Computed values

Sc5In3N8 (Pmm2, No. 25), [010] axis strained uniaxially by +2.4% by PBE → ΔE vs. the undeformed cell 4.376 meV/atom, applied uniaxial stress (σ > 0 for tension) 4.793 GPa
B20 RuGe (P213) by PBE → formation energy per atom -0.26 eV/atom
GaBAs2 (P-4m2, No. 115), 4 GPa by PBE → effective mass of electrons 0.24 mₑ
2H-WSe2, -2.4% isotropic strain within the (0001) plane by GFN1-xTB (tight binding) (remark: without LO-TO splitting) → highest phonon wavenumber at q = 0 (without LO–TO splitting) 319 1/cm [measured: unstrained WSe2 (P63/mmc): highest zone-centre phonon 310 cm⁻¹ (resonant Raman scattering)]
MgZnO2 (Pm, No. 6), -0.75% isotropic strain within the (001) plane by PBE → hole conductivity effective mass (directional harmonic mean) 1.079 mₑ, ΔE vs. the undeformed cell 0.838 meV/atom, mean in-plane normal stress in the tension-positive convention -1.325 GPa
WMoS2Te2 (Pm, No. 6) by PBE+D3(BJ) → lattice parameter a 6.075 Å, b 3.245 Å, c-axis length 13.33 Å, density 7.574 g/cm³, average nearest-neighbour interatomic distance 2.522 Å, conventional-cell β 91.67 deg
Ge2SSe, sheet, +1% biaxial strain in its plane by HSE06 → calculated energy band gap 1.60 eV
LaRu3Si2 (P6/mmm, No. 191) by r2SCAN (remark: doubtful: it relaxed to a cell whose proportions differ from the given one's by over 8%) → DOS near E_F (about ±0.2 eV) 0.311 states/eV per atom
BaSc2Si2O8 (P-3c1, No. 165) by MACE-MPA-0 (machine-learned potential) → stiffness matrix element C44 21.69 GPa, VRH Poisson's ratio 0.333, polycrystalline longitudinal sound velocity 5.689 km/s, S-wave velocity of the polycrystalline material 2.847 km/s, Θ_D (elastic) 368.9 K
SrBi2Te4, nanosheet by HSE06@PBE → ionisation energy 5.84 eV
KCoGe3O8 (C2, No. 5) by PBE+U → lattice parameter a 9.059 Å, b 14.02 Å, c-axis length 7.672 Å, conventional-cell β 116.4 deg
Be2TaVC2 (P-6m2), +1.5% biaxial strain in the (10-10) plane by PET-OMat-S (machine-learned potential) → cell volume per atom 8.9 Å³ per atom
Fe2Pt3Ni3 (P4mm), +0.75% biaxial strain in the (001) plane by EAM (force field) → cell volume per atom 12.2 Å³ per atom
TiO2-II (Pbcn) by r2SCAN → hole conductivity effective mass (directional harmonic mean) 1.508 mₑ [measured: TiO2 (anatase, I41/amd): hole mass 0.8 m_e]
zinc-blende ZnO, -3% isotropic strain within the (110) plane by PBE0@PBE → calculated energy band gap 3.16 eV [measured: unstrained ZnO (zinc blende, F-43m): band gap 3.27 eV]
InBPAs (R3m, No. 160) by PBE+D3(BJ) (remark: doubtful: the gap is so narrow that the bands may be inverted) → effective mass of electrons 0.06 mₑ
Mo2Co (Fm-3m, No. 225), 3 GPa by PBEsol → DOS near E_F (about ±0.2 eV) 1.225 states/eV per atom, average Fermi velocity 3.491 10⁵ m/s
Sc5InN6 (C2/m, No. 12) by PBE → density 4.973 g/cm³, average nearest-neighbour interatomic distance 2.244 Å, lattice parameter a 16.68 Å, b 3.224 Å, c-axis length 5.574 Å, conventional-cell β 109.3 deg
In5AlSb6 (Cm) by LAK (remark: doubtful: it includes the strain energy of another functional's geometry) → formation energy per atom -0.30 eV/atom
CuAu-ordered GaAlAs2 (P-4m2), -1% biaxial strain in the (001) plane by LDA (remark: without LO-TO splitting) → highest phonon wavenumber at q = 0 (without LO–TO splitting) 382 1/cm
MgZn4S5 (Cm), on the lattice of CdZn4S5 by PBE → average nearest-neighbour interatomic distance 2.389 Å, mean Mg-site bond distance (CN = 4) 2.448 Å
Ta4PtAl11 (C222, No. 21) by PBE → cell volume per atom 15.9 Å³ per atom
In6Ga2Te3Se5 (Pm), -2% biaxial strain in the (001) plane by PBE+D3(BJ) (remark: doubtful: the gap is so narrow that the bands may be inverted) → hole conductivity effective mass (directional harmonic mean) 0.288 mₑ
Zr2Br5Cl3 (P1, No. 1), -1.2% isotropic strain within the (010) plane by LDA → effective mass of electrons 2.64 mₑ
GeSiO4 (I-4m2) by r2SCAN → cell volume per atom 9.5 Å³ per atom
NiBi (P6_3/mmc, No. 194), same cell size and shape as NiSb by PBEsol → net magnetization 0.00 μB/atom
HfZrS4, sheet, +3% uniaxial strain in its plane, at right angles to a shortest lattice vector by optB88-vdW (remark: doubtful) → effective mass of electrons 0.44 mₑ
Na2Li2OSe (R3m) by PBEsol → density 2.592 g/cm³, average nearest-neighbour interatomic distance 2.298 Å, lattice parameter a 4.228 Å, c-axis length 19.23 Å, mean O-site bond distance (CN = 8) 2.399 Å
HfZr3Cr2N6 (P-3m1, No. 164) by WC → DOS near E_F (about ±0.4 eV) 0.388 states/eV per atom, spin polarization P close to the Fermi level 25.76 %, maximum site-projected spin moment 2.179 μ_B
SnS2, sheet by LDA → conduction band minimum below the vacuum level 5.40 eV
In2NAs (R3m, No. 160), -1.5% isotropic strain within the (11-20) plane by PBE → ε_zz (z normal to the (11-20) plane) 1.398 %
CdZnW2O8 (P2, No. 3) by PBE (remark: doubtful: it includes the strain energy of another functional's geometry) → formation energy per atom -1.88 eV/atom